formula & space group & case & theory & remark & result & lab value \\
\hline
In3GaP4 & P-43m & - & AM05 & - & shear modulus (Hill average) 35.95 GPa; Young's modulus (Hill average) 91.60 GPa; elastic constant C11 99.67 GPa; elastic constant C12 51.41 GPa; elastic constant C44 46.97 GPa & - \\
Mn2SrO3 & Cmmm & - & PBE & - & density of states within about 0.2 eV of the Fermi level 0.378 states/eV per atom; spin polarisation near the Fermi level -32.49 %; largest spin moment on one atom 3.431 μB & - \\
ZrTaSiGe & Pmm2 & - & LDA & - & density of states within about 0.2 eV of the Fermi level 0.440 states/eV per atom & - \\
Hf2C & R-3m & - & r2SCAN & - & calculated band gap 0.00 eV & - \\
TaInSr2O6 & I4/m & - & PBEsol & - & volume 13.4 Å³ per atom & volume 13.68 Å³/atom (diffraction) \\
ZnSnO2 & R3m & - & PBE & - & elastic constant C11 115.0 GPa; elastic constant C12 76.30 GPa; elastic constant C13 38.13 GPa; elastic constant C33 107.2 GPa; elastic constant C44 -14.42 GPa & - \\
face-centered cubic Nb & - & - & PBEsol & - & density 8.545 g/cm³; mean distance to the nearest neighbour 2.945 Å; lattice constant a 4.164 Å; shortest distance from Nb to another atom 2.945 Å & Nb (bc cubic, Im-3m): density 8.57 g/cm³ (293 K) \\
TaBiBa2O6 & Amm2 & - & PBEsol & - & formation energy -2.50 eV per atom & - \\
CuPt3 & Pmmm & - & PBE & - & density of states within about 0.2 eV of the Fermi level 1.389 states/eV per atom & - \\
Bi2Te3 & - & isolated sheet, in-plane strain: -1%, biaxial & PBE0@PBE & - & calculated smallest direct gap 2.449 eV & - \\
Cu2FeSnS4 & I-42m & +3% uniaxial strain along [110] & PBE & - & net magnetic moment 0.49 μB per atom & - \\
Mg2SSe & P-4m2 & uniaxial ε_[001] = +1.6%, ε_⊥ = 0 & PBE+D3(BJ) & - & calculated smallest direct gap 2.817 eV & - \\
Bi3SbTe6 & R3m & - & r2SCAN+rVV10 & doubtful: it includes the strain energy of another functional's geometry & formation energy -0.23 eV per atom & - \\
WTiSi4 & Amm2 & +2% [100] uniaxial strain & PBEsol & - & volume 13.9 Å³ per atom & - \\
tetragonal TiPbO3 & - & - & PET-MAD-S 1.6 (machine-learned potential) & doubtful: it relaxed to a cell whose proportions differ from the given one's by over 8% & lowest optical phonon at the zone centre (negative if imaginary) 94.47 cm⁻¹ & - \\
FeCoNi2B4 & Cm & - & PBE & - & density of states within about 0.4 eV of the Fermi level 0.445 states/eV per atom; spin polarisation near the Fermi level -4.27 %; largest spin moment on one atom 1.158 μB; energy relative to the Pmm2 order with 60% unlike pairs -2.650 meV/atom & - \\
MoSe2 & - & sheet, +2.4% uniaxial strain in its plane, at right angles to a shortest lattice vector, other dimensions held & PBEsol & - & hole mass (harmonic mean over directions) 0.617 m_e; energy relative to the unstrained cell 6.153 meV/atom; uniaxial stress, positive in tension 2.637 N/m & - \\
SnSi7 & I-42m & - & GFN1-xTB (tight binding) & - & elastic constant C44 51.03 GPa; Poisson's ratio (Hill average) 0.297; Vickers hardness (empirical estimate) 6.107 GPa; longitudinal speed of sound in a polycrystal 7.002 km/s; transverse speed of sound in a polycrystal 3.763 km/s; elastic Debye temperature 440.4 K & - \\
Ga4Te2SeS & Pm & - & LDA & - & volume 25.8 Å³ per atom & - \\
hexagonal-diamond Ge & P63/mmc & - & PET-OMat-S (machine-learned potential) & - & elastic constant C44 34.40 GPa; Poisson's ratio (Hill average) 0.190; Vickers hardness (empirical estimate) 6.127 GPa; longitudinal speed of sound in a polycrystal 4.591 km/s; transverse speed of sound in a polycrystal 2.840 km/s; elastic Debye temperature 323.4 K & Ge (Fd-3m): Poisson's ratio 0.27 (298 K), transverse speed of sound 3.1 km/s (293 K); Ge (cubic, Fd-3m): longitudinal speed of sound 5.295 km/s (0 K); Ge (diamond, Fd-3m): Vickers hardness 7.65 GPa; Ge (phase not stated): Debye temperature 374 K (listed as high-temperature value) \\
SnGaYMgN4 & Pm & - & LDA & - & mean electron effective mass 0.19 electron masses & - \\
MnIr & P4/mmm & - & PBE & not the ground state & volume 12.9 Å³ per atom & volume 13.53 Å³/atom (diffraction) \\
NbMo3Se4Te4 & P3m1 & - & RPBE & doubtful & density of states within about 0.4 eV of the Fermi level 0.281 states/eV per atom & - \\
WGe2SiO8 & C2/m & - & LDA & - & volume 9.3 Å³ per atom & - \\